Computed values

When the reaction O-MoCl4* + Si2H6 → O-MoHCl3* + SiH2(SiH3)Cl (ligand swap with a co-reactant; following O-H* + MoCl5 → O-MoCl4* + HCl; the grafted Mo is bonded to one O of the surface) on hydroxylated α-cristobalite SiO$_{2}$(101) with 4.9 single silanols per nm² (1.63 nm² slab cell) is calculated with r²SCAN+rVV10, the ZPE correction to the activation barrier, relative to the adsorbed state is 0.02 eV, the zero-point vibrational energy (ZPVE) correction to the TS energy, relative to the separated reactants is 0.05 eV, the ZPE correction to the adsorption energy of the unreacted adsorbed state is 0.03 eV and the ΔZPE of reaction (separated reactants → separated products) is 0.02 eV.

We ran HSE06 (relaxed in HSE06) on F on O's site in amorphous InGaZnO4 (at an O site originally bonded to In at 2.05 Å, In at 2.06 Å, In at 2.12 Å, Fermi level at the conduction band minimum, against ½F2 and ½O2) (remark: a learned potential made the glass; not checked against measurements; one site in one model) and found that its defect formation energy, q = +1 is -0.71 eV.

We ran rev-vdW-DF2 on NH$_{2}$ adsorbed on (CH$_{3}$)$_{3}$CN-precovered Mo(110) with 1.7 (CH$_{3}$)$_{3}$CN per nm² (simulation cell of 1.75 nm² in the surface plane) and found that its minimum adsorbate–surface N–Mo distance is 2.17 Å and its length of the N–H bond in the adsorbed state is 1.02 Å.

When the intermediate in the aqueous cleavage of the Si-N bond of Si(NH2)3-N(CH3)2 (a cluster model of SiCN) by water (3 further explicit waters, in pure water, associative path; at this point: adduct) is calculated with B3LYP-D4/C-PCM, the silicon–nitrogen separation along the bond to the leaving group is 2.196 Å, the new Si–O bond length is 1.750 Å and the angle between the newly bound group and the leaving group at the reaction center is 176 deg.

When SiH$_{2}$Cl$_{2}$/a-Al$_{2}$O$_{3}$ (7.2 F nm⁻²) (molecularly adsorbed at 0.90 per nm²) is calculated with r²SCAN+rVV10 (remark: one small patch, and a learned potential made the glass; the surface is metastable, as it has a lower form), the net Bader charge of the adsorbate is 0.04 e and the shift in the local vacuum level above the surface upon adsorption is -0.41 eV.

We ran transition-state theory on rev-vdW-DF2//r²SCAN+rVV10 on the etch step CCl4(g) → CCl3 (on 1 Ge) + Cl (on 1 Ge) (CCl4 breaking its C-Cl bond) on clean Ge(100) surface in the p(2×2) buckled-dimer reconstruction (lateral cell area of 1.28 nm²) (remark: not checked against measurements) and found that its log10 r (r in s⁻¹ per free site) from the gas phase at 1 Torr, 600 °C is 4.0, its log10 of the first-order rate constant in s⁻¹ for reaction of the adsorbed reactant at 25 °C is 11.1, its log10 of the first-order rate constant in s⁻¹ for reaction of the adsorbed reactant at 250 °C is 11.9 and its log10 of the first-order rate constant in s⁻¹ for reaction of the adsorbed reactant at 600 °C is 12.3.

We ran rev-vdW-DF2 on CCHCHCO* dissociation into CHCHC* and CO* on Ir(211) (remark: this method missed its lab check) and found that its barrier height from the adsorbed reactant to the transition state is 0.28 eV.

When a C atom (in C6H18N3Sn; bonded to 3 H and N; one of 6 alike) of reacted Sn(NMe2)4 (split into C6H18N3Sn (on Si) and C2H6N (on Si)) on Si(100)-(2×1) with two H atoms per dimer, one at each end (coverage = 0.85/nm2) is calculated with r²SCAN on r²SCAN+rVV10 geometries (remark: other products may be lower), the Bader charge on C in the ground state is 0.38 e, the atoms-in-molecules (AIM) charge on C with the core vacancy present and its charge counted is -0.78 e, the Bader electrons gained by the adsorbate upon core-hole creation (overestimates the charge transfer) is 0.29 and the range of initial-state C 1s core-level shifts among like atoms (max − min) is 0.24 eV.

When a C atom (bonded to H, 2 C and Ru; one of 4 alike) of intact adsorbed tricarbonyl(1,3-cyclohexadiene)ruthenium on clean (110)-oriented RuAl surface (coverage = 1.00/nm2) is calculated with r²SCAN+rVV10, the r(C-H) is 1.09 Å, the smallest bond length d(C–C) is 1.41 Å, the max. C-C bond distance is 1.50 Å, the r(C-Ru) is 2.35 Å and the z coordinate relative to the highest non-hydrogen atom of the slab without adsorbate is 3.5 Å.

We ran RPBE on r²SCAN geometries on Cu migration by the vacancy mechanism in WC [P-6m2] (on W's site, paired with a vacancy of W) (remark: the same calculation in r2SCAN missed its lab check) and found that its Q at fixed vacancy concentration is 2.58 eV.

We ran r²SCAN+rVV10 on the band of the Si-Si stretch of SiH3 bonded to Si (mixed with the motion of the slab's own bonds; 2 modes per cell) at the reacting site after the step Si2H6(g) → SiH3* + SiH3* (at the two atoms of one dimer (bare Si and bare Si)) on otherwise H-covered Si0.5Ge0.5(001)-2×1 (2.5 nm² cell) (remark: the product may have lower forms) and found that its intensity-weighted ⟨ν̃_harm⟩ is 465 cm⁻¹ and its harmonic frequency with H replaced by D is 463 cm⁻¹.

When AuTe2Cl [Cmcm] (geometry optimized at the r²SCAN level, axis convention a < c < b) is calculated with DFT (r2SCAN) (remark: without dispersion, so weakly bound layers or chains may lie too far apart; its Fermi surface is small, so slight doping could change this greatly), the a-axis ρ₀λ figure of merit in the constant-mean-free-path approximation is 126 ×10⁻¹⁶ Ω m², the b-axis ρ₀λ figure of merit in the constant-mean-free-path approximation is 4190 ×10⁻¹⁶ Ω m², the ρ₀λ product along c (constant mean free path approximation) is 168 ×10⁻¹⁶ Ω m² and the ratio λ/⟨σ⟩ of mean free path to direction-averaged conductivity (constant λ) is 213 ×10⁻¹⁶ Ω m².

When Sn$_{6}$NiLu$_{2}$ [Cmmm] (relaxed using the r2SCAN functional, a the shortest axis and b the longest) is calculated with LAK, the average carrier speed at the Fermi level is 8.73 ×10⁵ m/s.

We ran HSE06 on r²SCAN geometries on an O atom (bonded to 1 In, 1 Ga and 2 Zn; 2.59 Å from the defect) at interstitial H (charge -1; as H on metal; nearest metals Zn at 1.7 Å, In at 2.0 Å, Ga at 2.5 Å, Zn at 3.0 Å and In at 3.1 Å) in amorphous In-Ga-Zn-O (In:Ga:Zn = 4:2:3) (remark: such values missed their lab check; a learned potential made the glass; usually not the lowest form at this charge; includes a lasting rearrangement of the glass) and found that its ¹⁷O NMR quadrupolar coupling parameter C_Q is -1.85 MHz.

We ran HSE06 on r²SCAN+rVV10 geometries on cubic rocksalt (B1) AlN with zinc and vanadium substituting 8.33% and 4.17% of the cations, respectively (zero pressure, one Al$_{42}$Zn$_{4}$V$_{2}$N$_{48}$ SQS) (remark: this method missed its lab check) and found that its theoretical band gap E$_{g}$ (counting any defect levels) is 1.29 eV.

We ran BEEF-vdW on rescaled rev-vdW-DF2 geometries on Ag in place of one Cu atom 1.2 Å below the Cu(110) surface (remark: the same calculation in rev-vdW-DF2 missed its lab check on pure metals) and found that its substitution energy of Ag for Cu relative to bulk Ag and bulk Cu is 0.28 eV and its E$_{seg}$ (vs. equivalent site 3.7 Å deep, negative when this site is preferred) is -0.17 eV.

When L12 AuCu$_{3}$ [Pm$\bar{3}$m] (structure optimized with r2SCAN) is calculated with DFT (PBEsol), the average carrier speed at the Fermi level is 10.1 ×10⁵ m/s.

We ran RPBE at r²SCAN's lattice on Si on Hf's site next to Sn on Hf's site in monoclinic HfO2 [P21/c] (charge 0, C1 symmetry) and found that its ⟨d(Si–O)⟩ over 4 O neighbors of the defect Si is 1.698 Å.

We ran RPBE at r²SCAN's lattice on the aluminum–hydrogen complex (Al$_\text{Ga}$–H$_\text{i}$) in wurtzite GaN [P6$_{3}$mc] (charge +1, Cs symmetry, local vibrational mode: the 2nd highest of 6) (remark: may lie within the host's longitudinal optical band) and found that its harmonic frequency ω is 744 cm⁻¹.

When the gas-phase dissociative electron attachment e⁻ + SiH3(vinyl) → SiH2(vinyl) + H⁻ is calculated with ωB97M-V//ωB97X-D3(BJ) (remark: not checked against measurements), the E$_{th}$ (thermochemical, 0 K) is 3.09 eV.

We ran hybrid DFT (HSE06) on a niobium atom occupying a magnesium lattice site in periclase (MgO) (most stable configuration of each charge state) (remark: not checked against measurements) and found that its (+2/+1) level relative to the valence band maximum is 3.64 eV, its pressure coefficient of the (+2/+1) charge transition level with respect to the valence band edge is -9 meV/GPa and its shift per unit pressure of the (+2/+1) trap depth measured from the conduction band edge, E$_{C}$ − E$_{T}$ is 73 meV/GPa.

We ran r²SCAN+rVV10 on a β-Ga$_{2}$O$_{3}$ film (C2/m phase, ($\bar{2}$01) orientation, free-standing, 6 cation layers) (orientation referred to a 12.2 Å × 3.0 Å × 5.8 Å cell, in-plane strain ε$_{xx}$ = ε$_{yy}$ = -2%, uncovered faces) (remark: not checked against measurements) and found that its layer-averaged bond length for cation layer 1 (layer 1 outermost, both faces averaged) is 1.898 Å, its layer-averaged bond length for cation layer 2 (layer 1 outermost, both faces averaged) is 1.916 Å and its layer-averaged bond length for cation layer 3 (layer 1 outermost, both faces averaged) is 1.917 Å.

When Al$_{3}$Os$_{2}$ [I4/mmm] (Os excess of 0.2 at.%) is calculated with r²SCAN + dilute-defect thermodynamics (remark: this method missed its lab check on diffusion in compounds; a lower path may exist; uses lower magnetic states in which it wasn't relaxed), the total effective activation energy Q$_{c}$ for diffusion parallel to the c axis by the Al antisite/vacancy defect pair at 300 °C, sum of formation and migration terms is 8.00 eV, the total effective activation energy Q$_{c}$ for diffusion parallel to the c axis by the Os antisite/vacancy defect pair at 300 °C, sum of formation and migration terms is 4.65 eV, the effective diffusion activation energy parallel to c at 300 °C, divacancy mechanism, including formation and migration terms is 7.46 eV, the Q$_{eff}$ (Al interstitial, ∥ c, 300 °C), formation plus migration is 7.87 eV and the Q$_{eff}$ (Os interstitial, ∥ c, 300 °C), formation plus migration is 6.89 eV.

We ran optB88-vdW//rev-vdW-DF2 on the reaction SiBrCl* → SiBr* + Cl* on Si/Ti-terminated C54-TiSi2(131) (axes a < b < c) (remark: the same calculation in rev-vdW-DF2 missed its lab check; the top lies below the separated reactants or products) and found that its barrier height from the adsorbed reactant to the transition state is 0.01 eV.

We ran transition-state theory on rev-vdW-DF2//r²SCAN+rVV10 on the reaction HfCl4 → HfCl3* + Cl* at a full inhibitor layer of butanethiol (bound by BuSH + OH* → C4H9S* + H2O; 5.6 per nm²) on Cu2O(100) with 5.6 bridging OH per nm² (a model of copper's native oxide) (1.43 nm² cell, gas at 10 Pa) (remark: not checked against measurements; from a constrained structure, not a true saddle; the final products' energy is unknown; with estimated vibrations) and found that its log10(r$_{net}$ / s⁻¹) per site at 150 °C, competing reactions neglected is -46.0, its log10(r$_{net}$ / s⁻¹) per site at 250 °C, competing reactions neglected is -37.2 and its log10(r$_{net}$ / s⁻¹) per site at 350 °C, competing reactions neglected is -31.3.

We ran ωB97M-V on a saddle from the learned potential OrbMol-v2 on the formation of Mo(SiH$_{3}$)$_{2}$Cl$_{4}$ from MoCl$_{4}$ and Si$_{2}$H$_{6}$ by gas-phase oxidative addition (remark: not checked against measurements; DFT didn't confirm this saddle) and found that its relative electronic energy of the singlet TS for step 2 of 2 (separated reactants taken as zero) is 105.0 kJ mol⁻¹.

When a sodium atom occupying an aluminum lattice site in Al$_{3}$YN$_{4}$ [Cm] (atomically ordered alloy, substitution at the 2a Wyckoff site, 4 neighbouring N atoms, average site–N distance 1.95 Å, atoms exchanged with the pure elements) is calculated with rev-vdW-DF2 with HSE06 band edges (remark: not converged with the cell's size; not checked against measurements), the formation energy with the Fermi level at midgap is 4.44 eV and the lowest-formation-energy charge state at midgap is -2 e.

Experiment gives SnCa (Cmcm) a = 4.81, b = 11.54, c = 4.35 Å (base-centered orthorhombic Cmcm, single crystal, single-crystal X-ray diffraction, on the paper's own axes). When SnCa [Cmcm] (c < a < b setting) is calculated with DFT (r2SCAN), the lattice parameter a is 4.817 Å, the unit-cell parameter b is 11.521 Å and the c-axis lattice parameter is 4.371 Å.

We ran DFT (r2SCAN) on V_O in an W(110)/m-HfO$_{2}$(010)/W(110) stack with 5.6 extra O atoms per nm² (3-fold Hf-coordinated site in m-HfO$_{2}$, 7.3 Å from the electrode's outermost plane at interface 2, 9.4×10¹³ cm⁻²) (remark: one site in one model; another charge is nearly as low) and found that its charge state adopted at the electrode's Fermi energy is 1 e, its electron transfer to the electrode from the defect (QTAIM/Bader), number of electrons is 0.39 and its shortest distance across the vacancy, Hf-Hf is 3.45 Å.

We ran rev-vdW-DF2 on the CH$_{3}$N(CH$_{3}$)CH$_{2}$C adsorbate on the Al/Ni-terminated NiAl(110) facet and found that its minimum adsorbate–surface C–Ni distance is 1.96 Å, its minimum adsorbate–surface C–Al distance is 2.03 Å, its minimum adsorbate–surface N–Al distance is 2.14 Å, its C–C bond length in the adsorbate is 1.52 Å and its largest C-N bond length inside the adsorbate is 1.52 Å.

When an uncharged 180° domain wall in an NbOI2-type monolayer of NbOCl2 (started within a pair of chains, two walls per 2 cells) is calculated with DFT (PBEsol) (remark: not checked against measurements; the wall may be at a saddle, and functionals differ widely), the wall line energy γ$_{DW}$ (negative values indicate a preference for stripes) is 0.92 meV/Å and the maximum polar displacement between domain walls normalized to the single-domain value is 0.97.

When interstitial Na in ZrO2 [Pca21] is calculated with DFT (r2SCAN) (remark: this charge state isn't settled), the Q$_{Bader}$(Na), q = -1 is 0.82 e.